Calculated properties

Within r²SCAN, Sc4Po3Te (Pm-3m) is found to have an atomic volume of 27.3 Å3/atom.
Within evGW0@PBEsol, monoclinic TaBiBa2O6 (uniaxially strained by -0.75% along [001]) is found to have a calculated band gap E_g of 3.65 eV. Experimentally, TaBiBa2O6 (R-3) has a band gap of 3.2 eV (film, 40 nm, optical absorption).
C12H8Br2CuN4 (P-1) was studied in r2SCAN+D3(BJ), where its formation energy per atom equals -0.03 eV/atom.
Within r2SCAN+SOC, lutetium dodecaboride (Fm-3m) is found to have a DOS within ~0.4 eV of E_F of 0.070 states/eV per atom.